DFT results

With DFT-PBE, we obtain for a two-dimensional structure of ordered In0.5Ga0.5Se (remark: doubtful) an ionization potential of 5.85 eV. In experiments on Ba2LaNbO6 (C2/m), the volume is 16.10 Å³/atom (diffraction). Calculations on Ba2LaNbO6 [Fm-3m] with DFT-PBE yield a volume of 16.7 Å³ per atom.